Calculated properties

[LC-ωPBE] rock-salt SnS (space group Fm-3m), at 3 GPa: mean atomic volume = 22.6 Å^3/atom [expt.: SnS (Fm-3m) at ambient pressure: volume 24.39 Å³/atom (diffraction)]
[PBEsol] layered perovskite Nb₂Sr₂O₇ (space group Cmc2₁), -1.5% (001) biaxial strain: mean atomic volume = 13.5 Å^3/atom [expt.: unstrained Nb2Sr2O7 (Cmc21): volume 13.58 Å³/atom (diffraction)]
[PBEsol] Mg8Cu5AuGe2 (space group C2/m), at 2 GPa: mean atomic volume = 15.7 Å^3/atom
[PBEsol] Rh₈HfAg₃ (space group P3m1): mean atomic volume = 15.4 Å^3/atom
[HSE06] V₂ZrC₂ (space group Immm): mean atomic volume = 12.1 Å^3/atom
[HSE06] AuKS₂ (space group Cmcm): mean atomic volume = 32.2 Å^3/atom
[HSE06] La₆C₂SnSb (space group Fm3̄m): mean atomic volume = 28.1 Å^3/atom
[PBEsol] Ru₂Ta₃ (space group R3̄m): mean atomic volume = 16.4 Å^3/atom
[rigid-ion Morse (force field)] ilmenite-type ZnSiO₃, [0001] axis strained uniaxially by +3.6%: mean atomic volume = 9.3 Å^3/atom [expt.: unstrained ZnSiO3 (C2/c): volume 11.05 Å³/atom (diffraction)]
[PET-OMat-S (machine-learned potential)] Ta2CrOs (space group P4/mmm): mean atomic volume = 15.5 Å^3/atom
[r2SCAN] RuTiCN (space group R3m): mean atomic volume = 10.1 Å^3/atom
[rVV10] CSe₂ (space group Pbcn): mean atomic volume = 28.7 Å^3/atom
[PBEsol] Bi₂NaLiTe₄ (space group Cmmm): mean atomic volume = 29.9 Å^3/atom
[r2SCAN] Ni5Co2Cu4 (space group Cm): mean atomic volume = 11.0 Å^3/atom
[r2SCAN] L12 Ru₃Nb: mean atomic volume = 14.6 Å^3/atom
[r2SCAN+D3(BJ)] IrCs₄S₄ (space group C2/m), [100] axis strained uniaxially by +3% (remark: not the ground state): mean atomic volume = 34.6 Å^3/atom
[MACE-MPA-0 (machine-learned potential)] Pb3MgS4 (space group P4/mmm), +2% biaxial strain in the (001) plane: mean atomic volume = 26.2 Å^3/atom
[N12] Al₂GaCo₃ (space group P4/mmm): mean atomic volume = 11.3 Å^3/atom
[SevenNet-0 (machine-learned potential)] Zr₆Sc₂SO (space group Fm3̄m): mean atomic volume = 20.4 Å^3/atom
[r2SCAN] Mg₆Cd₂S₅Te₃ (space group P3m1): mean atomic volume = 27.0 Å^3/atom
[BEEF-vdW] Co₁₀MoNb (space group R3̄): mean atomic volume = 11.8 Å^3/atom
[r2SCAN] Ga₃FeSc₃Ge₂ (space group P6̄2m), +2% (101̄0) biaxial strain: mean atomic volume = 17.3 Å^3/atom
[MACE-MPA-0 (machine-learned potential)] GdSBr (space group P4/nmm): mean atomic volume = 24.2 Å^3/atom
[PBEsol] Pt₅CrP (space group P4/mmm), AFM stacking of FM (001) layers: mean atomic volume = 14.8 Å^3/atom